With HSE, we obtain for Al4 As3 In1 N2 (I4̄m2) a volume of 17.6 Å³/atom.
Calculations on Lu2MnIr4As3 (P-4m2) (on the lattice of La2MnIr4As3) with GGA-PBEsol yield a mean distance to the nearest neighbour of 2.587 Å and a mean distance from the Lu site to its 16 nearest neighbours of 3.245 Å.
Calculations on BaRu2SiP (I4mm) with PET-OMat-S (machine-learned potential) (remark: without LO-TO splitting) yield a top optical phonon of 382 cm-1.
With HSE06@PBE, we obtain for Cd5HgS3Se3 (P3m1) a calculated band gap of 1.18 eV.
Calculations on Mg2 Rb4 Si1 Sn1 (Amm2) with r²SCAN yield a hole mass (harmonic mean over directions) of 1.364 m_e, a shear modulus (Hill average) of 7.20 GPa, a Young's modulus (Hill average) of 18.40 GPa, a Poisson's ratio (Hill average) of 0.277 and a longitudinal speed of sound in a polycrystal of 2.923 km/s.
Calculations on N2 Se1 Ti2 (P3̄m1) (using the Ti₂N₂S cell parameters) with GGA-PBEsol yield an elastic constant C33 of 334.4 GPa, an elastic constant C44 of 119.1 GPa, a Poisson's ratio (Hill average) of 0.319, a longitudinal speed of sound in a polycrystal of 7.655 km/s, a transverse speed of sound in a polycrystal of 3.949 km/s and an elastic Debye temperature of 577.7 K.
Calculations on MoB (I41/amd) with HSE yield a volume of 10.1 Å³/atom. Experiment gives it a volume of 10.23 Å³/atom (diffraction).
Calculations on Al4 Cu3 Ir1 (Cmmm) with MACE-MPA-0 (machine-learned potential) yield a bulk modulus of 152 GPa.
With optB86b-vdW, we obtain for Si2S3Se (Fmm2) (at 12 GPa) a density of states within about 0.2 eV of the Fermi level of 0.369 states/eV per atom.
Calculations on Nb1 Pt3 S3 Se5 (P3m1) with LDA yield a density of states within about 0.4 eV of the Fermi level of 0.316 states/eV per atom.
Calculations on WB2 (R-3m) with r²SCAN yield an energy of formation of -0.35 eV/atom.
With PET-MAD-S 1.6+D3(BJ) (machine-learned potential), we obtain for C₉H₅N (P1̄) (at p = 2 GPa) a volume of 9.6 Å³/atom. Measurements on C9H5N (P-1) at ambient pressure find a volume of 11.28 Å³/atom (120 K, diffraction).